crystal & space group & system & experimental value & functional & result \\
\hline
Mn2AlZn & P4/mmm & - & - & DFT-PBEsol & bulk modulus 136 GPa \\
ZrSn2S6 & P-31m & - & - & DFT-HSE06 & calculated band gap 1.4 eV \\
Ag3HfF7 & Cm & -1.2% uniaxial strain along [100] & - & DFT-HSE06 & calculated smallest direct gap 3.442 eV \\
β-MoSi2 & P6222 & +0.8% biaxial strain in the (10-10) plane & unstrained MoSi2 (I4/mmm): volume 13.42 Å³/atom (diffraction) & DFT-HSE06 & volume 13 Å³ per atom \\
Ag4BaAs2 & R-3m & - & - & DFT-PBEsol & volume 21 Å³ per atom \\
SmFe2C2 & I4/mmm & (100) in-plane biaxial strain of +1.5% & - & DFT-PBEsol & net magnetic moment 1.1 μB per atom \\
GdAgOS & P4/nmm & - & - & PBEsol+U+SOC & mean electron effective mass 0.24 electron masses \\
Mg2V3O8 & C2/m & +3% biaxial strain in the (001) plane, other dimensions held & - & DFT-HSE06 & mean distance to the nearest neighbour 1.878 Å; shortest distance from V to its first shell of neighbours 1.810 Å; longest distance from V to its first shell of neighbours 2.210 Å \\
La2Ni4ZnGa3 & P-4m2 & - & - & DFT-PBEsol & density of states within about 0.2 eV of the Fermi level 0.783 states/eV per atom \\
Ba2In2O5 & Ima2 & +0.5% biaxial strain in the (001) plane & - & DFT-r2SCAN & energy relative to the unstrained cell 0.390 meV/atom; mean in-plane stress, positive in tension 0.942 GPa \\
Fe2Ir2Co2GaSi & P-4m2 & - & - & HSE03 & calculated band gap 0.0 eV \\
TaIr & Cmcm & - & - & DFT-r2SCAN & density of states within about 0.2 eV of the Fermi level 0.539 states/eV per atom; mean Fermi velocity 3.797 10⁵ m/s; shear modulus (Hill average) 103.5 GPa; Young's modulus (Hill average) 275.9 GPa; Poisson's ratio (Hill average) 0.332; longitudinal speed of sound in a polycrystal 4.671 km/s \\